First-principles data

TM gives CaMnF6(010) (C2/m) (film thickness 14.3 Å) a magnetic moment of 0.38 μB/atom.
HISS gives the (100) surface of SrTe3 (P-421m) (7.8 Å film) a theoretical electronic band gap of 2.01 eV.
r²SCAN gives the (111) surface of NiCd3 (Pm-3m) (9.5 Å film) a work function φ of 4.31 eV.
optB88-vdW predicts that a neutral Zr-on-Hf antisite in HfZrAs2S2 (C2) (30-atom cell, from the pure elements) (remark: doubtful: it includes the strain energy of another functional's geometry) has a formation energy E_f of -0.08 eV.
LDA predicts that the (11-20) surface of Sr2PdCuAs2 (P-6m2) (4.2 Å film) has a work function φ of 3.53 eV.
HSE06+D3(BJ) predicts that the Cr_Mo defect (next to 3 S and 3 Se) in MoSSe (P3m1) (substitution level 1/12) has a theoretical largest eigenvalue gap in the neighborhood of the Fermi level of 0.910 eV and a theoretical energy separation between the highest filled and lowest empty states of 0.910 eV. Experimentally, MoSSe (Janus 1H monolayer, P3m1) has an optical gap of 1.75 eV (monolayer, 77 K, photoluminescence).
MACE-MPA-0 (machine-learned potential) gives P substituting for Se (site 4 of 4) in HfZr2TaSe8 (C2/m) (1 in 16) (remark: doubtful: it includes the strain energy of another functional's geometry) a substitution energy of 1.79 eV.
MEAM (force field) gives Fe3Co3Ni(11-20) (R3m) (film thickness 3.7 Å) a γ_surf of 2.22 J/m².